## Mg18Zn18TeSe17S18 (P3m1)
r²SCANh results
cell volume per atom: 22.9 Å^3/atom

## Bi8Al7Cr(BO3)16 (P1)
DFT-r2SCAN results
remark: the magnetic order is undecided
highest magnetic moment on any atom: 2.29 μB
volume magnetization μ0M: 0.03 T
E(lowest non-FM order) − E(FM): 0.0 meV per magnetic atom

## Y3Ga3Si (Imm2)
DFT-r2SCAN results
cell volume per atom: 22.1 Å^3/atom

## triclinic nickel metavanadate
DFT-r2SCAN results
cell volume per atom: 10.7 Å^3/atom
experiment: volume 10.88 Å³/atom (diffraction)

## GeSi3O8 (P3221)
HSE06, of the electrons alone, at long wavelengths results
index of refraction: 1.548
birefringence: 0.010

## Ti5Al2C3 (R-3m), dilute Mn solute
DFT-r2SCAN results
manganese heat of solution: 0.58 eV
dissolution energy of manganese at saturation: 0.76 eV
misfit volume of Mn: 0.8 Å^3

## Li4CrO5 (C2/c)
DFT-r2SCAN results
cell volume per atom: 9.4 Å^3/atom

## Ag2SeO4 (silver selenate) (Fddd)
r²SCAN+rVV10 results
shear modulus G: 10 GPa
elastic modulus (E): 30 GPa

## Th5AsS4 (Immm)
DFT-r2SCAN results
shear modulus G: 42 GPa
elastic modulus (E): 112 GPa

## KSnAs (P63mc), (0001) facet
r²SCAN+rVV10 results
specific surface energy: 0.53 J m⁻²

## orthorhombic sodium tantalate (Pnma), neutral oxygen vacancy (V_O)
DFT-r2SCAN results
total magnetic moment change ΔM upon vacancy formation: 0.00 μB

## ottemannite tin sesquisulfide
r²SCAN+rVV10 results
volumetric mass density: 4.67 g/cc
decomposition energy ΔEd (compound minus competing phases): -1 meV/atom
cohesive energy (E_coh): 3.76 eV per atom
experiment: density 4.806 g/cm³ (ottemannite, calculated from X-ray cell)

## BaCdPF (P4/nmm)
r²SCAN+rVV10 results
cell volume per atom: 22.1 Å^3/atom

## rhombohedral BiFeO3 (R3c), (0001) surface
r²SCAN+U results
specific surface energy: 1.06 J m⁻²

## NbRuP (Pnma)
r²SCAN+rVV10 results
cell volume per atom: 14.0 Å^3/atom

## 4H-tin disulfide, substitutional cobalt on the tin site (Co_Sn)
the study of a defect in HSE06 (with r²SCAN+rVV10's lattice and size correction) results
HSE06 donor ionization energy: 1.20 eV
HSE06 acceptor ionisation energy of the defect, measured from the top of the valence band: 1.02 eV
ionisation energy of the defect's deepest level with respect to the nearer band edge (HSE06): 1.02 eV